Computed values

[GGA-PBEsol] NbNi3 (Pm-3m): formation energy per atom = -0.16 eV per atom; vs experiment: NbNi3 (δ): formation enthalpy = -130 kJ/mol
[DD-RSH-CAM] B3P2Sb (Imm2), uniaxial [100] strain of +2.4%: calculated lowest direct band-gap energy E_dir = 1.432 eV
[rev-vdW-DF2] LiI (P-3m1), uniaxial [1-100] strain of +1%: lowest zone-center optical phonon frequency (negative if imaginary) = 47.36 cm^-1
[HSE06 hybrid DFT] Ba2AuCuP2 (P-6m2): B0 = 62 GPa
[r2SCAN meta-GGA] ZrNbAlC (P6_3mc): lattice constant a = 3.194 angstrom, c = 14.32 angstrom, mass density = 5.855 g/cm3, mean NN distance = 2.393 angstrom, shortest Al–X distance (X any atom) = 2.893 angstrom
[GGA-PBEsol] GaAl3AsSb3 (P3m1): elastic constant C44 = 23.31 GPa, polycrystalline Poisson's ratio ν (Hill average) = 0.282, HV (empirical estimate) = 4.275 GPa, longitudinal wave velocity of the polycrystalline aggregate = 4.587 km/s, polycrystalline transverse sound velocity = 2.528 km/s, θD from elastic constants = 277.3 K
[GGA-PBEsol] IrNiCu (I4mm), at 5 GPa: volume = 11.8 Å^3/atom
[GGA-PBEsol] Al4NP3 (P3m1): electron effective mass = 0.19 m_0
[HSE06 hybrid DFT] Pd3In (P6_3/mmc): calculated energy gap = 0.00 eV
[HSE06 hybrid DFT] MgZn5S2Se4 (Cm), -1% uniaxial strain along [001]: calculated lowest direct band-gap energy E_dir = 2.774 eV
[GGA-PBEsol] TaW2MoN4 (Amm2): density of states within about 0.2 eV of the Fermi energy = 0.436 states/eV per atom, VRH shear modulus G = 196.0 GPa, isotropic Young's modulus in the Voigt–Reuss–Hill (VRH) scheme = 502.5 GPa, polycrystalline Poisson's ratio ν (Hill average) = 0.282, longitudinal wave velocity of the polycrystalline aggregate = 6.715 km/s, polycrystalline transverse sound velocity = 3.701 km/s
[HSE06 hybrid DFT] alpha-Ti (P6_3/mmc), (10-10) plane strained biaxially by -2.4%: volume = 16.7 Å^3/atom; vs experiment: unstrained Ti (P63/mmc): volume = 17.64 Å³/atom (diffraction)